Computed values

| Compound | Space group | Method | Remark | Result | experiment |
|---|---|---|---|---|---|
| Yb2GeS4 | P21/m | HSE06 | - | calculated lowest direct bandgap 1.84 eV | - |
| BiRb2Cs2H | Cmc21 | HSE06 | - | calculated lowest direct bandgap 1.20 eV | - |
| AgBr2 | C2/m | HSEsol | - | calculated lowest direct bandgap 2.19 eV; mass per unit volume 4.43 g/cm^3; decomposition energy ΔE_d (compound minus competing phases) 19 meV per atom | - |
| AgErTe2 | P3m1 | HSE06 | 4f levels left out | calculated lowest direct bandgap 2.53 eV | - |
| NH4SiCl3 | R3c | HSE06 | - | calculated lowest direct bandgap 4.37 eV | - |
| Co4BaRa3O12 | Pmm2 | r²SCAN+U | - | calculated lowest direct bandgap 1.41 eV | - |
| VKCl6 | F-43m | HSE06 | - | calculated lowest direct bandgap 1.78 eV | - |
| selenium dibromide (SeBr2) | R-3 | HSE06 | - | calculated lowest direct bandgap 2.61 eV | - |
| LuLiK2Cl6 | Fm-3m | r²SCAN+rVV10 | - | calculated lowest direct bandgap 5.81 eV | - |
| lead manganese tungstate (Pb2MnWO6) | R3 | r²SCAN+U | - | calculated lowest direct bandgap 2.50 eV | - |
| manganese(II) oxide (MnO) | P42/mnm | r²SCAN+U | - | calculated lowest direct bandgap 0.98 eV | - |
| germanium tetrachloride (GeCl4) | P21/c | r²SCAN+rVV10 | - | calculated lowest direct bandgap 4.65 eV | - |
| VPH4Cl3 | P63mc | r2SCAN | - | calculated lowest direct bandgap 2.53 eV | - |
| orthorhombic silver(II) fluoride | - | HSE06 | - | calculated lowest direct bandgap 2.66 eV | band gap = 2.2 eV (alpha-AgF2, ceramic, spectroscopic ellipsometry) |
| Gd2BaO4 | Pnma | HSE06 | - | calculated lowest direct bandgap 4.71 eV; mass per unit volume 7.58 g/cm^3 | - |
| SrGe3Br6 | P3m1 | HSE06 | - | calculated lowest direct bandgap 0.58 eV | - |
| gallium(III) sulfide (Ga2S3) | P21/c | HSE06 | - | calculated lowest direct bandgap 3.38 eV | Ga2S3 (Cc): band gap = 3.2 eV |
| CrFe3O6 | R32 | r²SCAN+U | - | calculated lowest direct bandgap 1.89 eV | - |
| CoMnO3(OH) | Pm | HSE06 | - | calculated lowest direct bandgap 2.63 eV | - |
| Bi2AcO4Cl | P4/mmm | r²SCAN+rVV10 | - | calculated lowest direct bandgap 1.91 eV | - |
| Cd2Cs4I3Br5 | P1 | HSE06 | - | calculated lowest direct bandgap 4.34 eV | - |
| GeAs4Te7 | P-3m1 | HSE06 | - | calculated lowest direct bandgap 0.35 eV | - |
| tetragonal LaOF | P4/nmm | r2SCAN | - | calculated lowest direct bandgap 5.14 eV | - |
| ReNiF6 | R-3 | r²SCAN+U | - | calculated lowest direct bandgap 2.87 eV | - |